Calculated properties

PET-OMAD-S (machine-learned potential) predicts that Ge₃Si₃N₈ (No. 44) (shear strain of +1.5% between the [001] and [010] directions) has a total energy per atom referenced to zero strain of 1.675 meV per atom and a σ_shear of 3.928 GPa.
PBE predicts that SnSi₅Ge₆ (No. 5) has a longitudinal acoustic velocity (polycrystalline average) of 5.705 km s⁻¹, a shear sound speed (polycrystalline) of 3.498 km s⁻¹ and a θD^el of 402.6 K.
PBE gives NiCu₂Al (No. 65) (-1.5% equibiaxial strain in (010)) a maximum first-shell bond length around aluminum of 2.675 angstrom and a strain along the (010) plane normal of 2.235 %.
MS2 gives GeSi₃ (No. 26) (shear strain of +2.25% between the [001] and [100] directions) a calculated smallest valence-to-conduction band gap at the same k-point of 0.809 eV.
AM05 predicts that IrCoNiSi6 (I4mm) has a N(E) within ~0.2 eV of EF of 0.282 states/eV per atom.
optB88-vdW predicts that Ge (No. 96) has a θD^el of 321.2 K. Measurements on Ge (phase not stated) find a Debye temperature of 374 K (listed as high-temperature value).
SevenNet-0 (machine-learned potential) predicts that LaYTi₂S₆ (No. 225) has a Hill shear modulus of 28.17 GPa, an isotropic Young's modulus in the Voigt–Reuss–Hill (VRH) scheme of 77.67 GPa, a stiffness matrix element C11 of 191.6 GPa, a stiffness matrix element C12 of 63.99 GPa and a stiffness matrix element C44 of 15.11 GPa.
PBE predicts that HfMo₂N₃ (No. 12) (C2/m ordered phase, 50% dissimilar pairs) has a N(E) within ~0.4 eV of EF of 0.310 states/eV per atom and an E_rel (reference: C2/m ordering, 33% unlike pairs) of -34.73 meV per atom.
PBE gives Si₃C₅ (No. 215) (biaxially strained by -2.25% in the (001) plane, cell otherwise fixed) a calculated VBM–CBM gap of 1.19 eV.
r2SCAN+D3(BJ) predicts that AuBiBr₄ (No. 65) (remark: doubtful) has a directionally averaged hole effective mass (harmonic mean) of 0.997 m_0.
PBE+D3(BJ) gives WMoSe₄ (No. 51) (-0.5% equibiaxial strain in (001)) a unit cell dimension a of 12.70 angstrom, a lattice parameter b of 3.262 angstrom, a c-axis lattice parameter of 5.688 angstrom, a mass density of 8.398 g/cc, an average nearest-neighbour interatomic distance of 2.527 angstrom and a shortest Mo nearest-neighbour distance of 2.525 angstrom.
PBE gives SrGeTeS₆ (No. 162) an E_f of -0.29 eV/atom.
HSE06@PBE gives zircon (ZrSiO₄) a calculated smallest valence-to-conduction band gap at the same k-point of 7.222 eV.
PBEsol gives SrTiPt₂Ga₂ (No. 44) (at 1 GPa) a V/N of 19.0 Å3/atom.
LDA gives beta-H₂CdO₂ (-1.5% [0001] uniaxial strain, lateral dimensions fixed) a calculated VBM–CBM gap of 1.45 eV. Measurements on H2CdO2 (P-3m1) find a band gap of 4.45 eV (nanostructure, 40 nm, optical absorption).
PBE predicts that YBiCr₂O₆ (No. 146) (+2.4% equibiaxial strain in (0001)) has a V/N of 12.9 Å3/atom.
PBEsol gives GaFeO₃ (No. 148) a V/N of 9.9 Å3/atom.
PBE predicts that hexagonal La₂O₃ (biaxially strained by +3% in the (0001) plane, cell otherwise fixed) has a min. optical phonon freq. at Γ (imag. as negative) of 89.33 cm^-1 and a ⟨ε∞⟩ of 4.739. As measured, unstrained La2O3 (P-3m1) has an electronic permittivity of 4 (refractive index squared).
r2SCAN predicts that MgZn₃O₄ (No. 156) (+1.5% equibiaxial strain in (0001)) has a directionally averaged hole effective mass (harmonic mean) of 0.928 m_0.
PBEsol gives ThOTe (No. 129) a unit cell dimension a of 4.100 angstrom, a c-axis lattice parameter of 7.501 angstrom, a mass density of 9.893 g/cc and an average nearest-neighbour interatomic distance of 2.693 angstrom. Measurements on it find a = 4.12, c = 7.56 Å (PbFCl type, X-ray diffraction) and a density of 9.72 g/cm³ (PbFCl type, X-ray density, X-ray diffraction).
PET-OMAD-S (machine-learned potential) gives GeSi₉ (No. 44) (shear strain of +4.5% between the [100] and [001] directions) a total energy per atom referenced to zero strain of 8.056 meV per atom and a σ_shear of 2.761 GPa.
LDA (VWN) gives Eu₂CdZn (No. 123) a net magnetic moment μ of 3.50 μB per atom.
r2SCAN predicts that NaBiHf₂O₆ (No. 99) has an E_f of -2.91 eV/atom.
PBE gives rock-salt VN a N(E) within ~0.2 eV of EF of 0.844 states/eV per atom, a ⟨vF⟩ of 4.309 10⁵ m/s, a Hill shear modulus of 163.3 GPa, an isotropic Young's modulus in the Voigt–Reuss–Hill (VRH) scheme of 418.4 GPa, a stiffness matrix element C11 of 623.6 GPa and a stiffness matrix element C12 of 165.6 GPa. In experiments on VN (Fm-3m), the shear modulus is 142 GPa (NaCl type) and the Young's modulus is 357 GPa (NaCl type). In experiments on VN (Fm-3m), the C11 is 533 GPa (film, line-focus acoustic microscopy). In experiments on VN (cubic, Fm-3m), the C12 is 142 GPa (epitaxial single-crystal film on MgO(001), 2.6 um thick, SAW velocity directional variation).